Simulation summary

At the DFT (PBEsol) level, Ba2As (space group P-3m1) (compare: mixture) shows a volume V from the PBE functional revised for solids (PBEsol) of 50.48 A^3/atom and an E_f (PBEsol) of -0.873 eV atom⁻¹. Experimentally, Ba2As (I4/mmm) has a volume of 38.07 Å³/atom (diffraction).

At the hybrid DFT (HSE06) level, Tl3Y5O12 (space group No. 148) shows a volume per atom of 14.8 A^3/atom.

According to r2SCAN+rVV10, ScRu2Si2 (space group No. 139) has a volume per atom of 15.6 A^3/atom.

According to DFT (r2SCAN), the RhCuAl2 (111) surface (space group No. 67) has a surface energy σ of 1.88 J/m^2.

According to DFT (r2SCAN), Y3Ge5 (space group Fdd2) has a G-modulus of 46 GPa and a tensile modulus of 116 GPa.

According to r2SCAN+rVV10, Na2Sn3B3N3Se4 (space group No. 150) has a volume per atom of 19.8 A^3/atom.

According to DFT (r2SCAN), Mg2Sc2O5 (space group No. 63) has an energy gain upon hole self-trapping of 0.55 eV and a separation between the STH level and the top of the valence band of 1.84 eV.

According to hybrid DFT (HSE06), Na2TaNbTe4 (space group No. 187) has a calculated bandgap energy of 0.76 eV.

According to r2SCAN+rVV10, ZnGaAsTe (space group No. 31) has a volume per atom of 25.1 A^3/atom.

According to DFT (r2SCAN), the (10-11) surface of NaCaPt6Cu2B2 (space group P6/mmm) has a surface energy σ of 1.44 J/m^2.

According to DFT (r2SCAN), HfSi2P4 (space group R3m) has an enthalpy of formation of -0.43 eV atom⁻¹.

According to DFT (r2SCAN), Ca9Ge2S8 (space group No. 3) has a calculated bandgap energy of 1.21 eV.